{"formula": "Ag2CdZn3Ga2S8", "sg": "P1", "case": "-3% uniaxial strain along [010]", "xc": "HSEsol", "calculated bandgap [eV]": 2.51}
{"formula": "cadmium orthogermanate", "sg": "Pbam", "xc": "HSE06", "calculated bandgap [eV]": 2.21, "experiment": "Cd2GeO4 (amorphous): optical gap 3.4 eV"}
{"formula": "chalcopyrite copper gallium telluride", "case": "under uniaxial strain of +1% in the [110] direction, other dimensions fixed", "xc": "GLLB-SC", "calculated bandgap [eV]": 0.89, "experiment": "unstrained CuGaTe2 (chalcopyrite, I-42d): band gap 1.23 eV"}
{"formula": "lithium hexafluorotitanate", "sg": "P42/mnm", "case": "under 9 GPa pressure", "xc": "evGW@r2SCAN", "remark": "doubtful: differences from other cells or methods may come from unequal k-meshes, smearings or other settings", "calculated bandgap [eV]": 11.13}
{"formula": "Mg2HfTiIr2Zn2", "sg": "P-4m2", "xc": "rev-vdW-DF2", "calculated bandgap [eV]": 0.00}
{"formula": "molybdenum diphosphide", "sg": "C2/m", "xc": "PBEsol+SOC", "calculated bandgap [eV]": 0.00, "experiment": "MoP2 (orthorhombic Cmc21): band gap 0 eV (metallic, no gap)"}
{"formula": "KLiNb2S6", "sg": "R3", "case": "+1% (10-10) biaxial strain", "xc": "r²SCAN", "calculated bandgap [eV]": 1.50}
{"formula": "AgCuHgGeTe4", "sg": "I-4", "case": "+1.6% uniaxial strain parallel to [110]", "xc": "optPBE-vdW", "calculated bandgap [eV]": 0.00}
{"formula": "In2Ga3As5", "sg": "Imm2", "xc": "HSE06", "calculated bandgap [eV]": 0.80, "experiment": "Ga0.6In0.4As (alloy, F-43m): band gap 0.9 eV (polycrystal, direct, n-type, extrapolated to 0 K, optical absorption)"}
{"formula": "Sc2Bi2TeSe", "sg": "P4mm", "xc": "PBEsol", "calculated bandgap [eV]": 0.00}
{"formula": "C18H14O2Se2", "sg": "P-1", "xc": "HSE06+D3(BJ)", "calculated bandgap [eV]": 1.14}
{"formula": "Ba2SnTe3", "sg": "C2/c", "case": "+0.75% biaxial strain in the (001) plane", "xc": "r2SCAN-L", "calculated bandgap [eV]": 1.95}
{"formula": "V3Ru2Fe2", "sg": "C2/m", "case": "parallel spins", "xc": "HISS", "calculated bandgap [eV]": 0.00}
{"formula": "YAgCuCd", "sg": "F-43m", "xc": "HSE06", "calculated bandgap [eV]": 0.00}
{"formula": "Au4Ag3", "sg": "Immm", "xc": "r²SCAN", "calculated bandgap [eV]": 0.00}
{"formula": "RbSnTe2", "sg": "I4/mcm", "case": "with the lattice vectors of KSnTe2", "xc": "HSE06", "calculated bandgap [eV]": 0.00}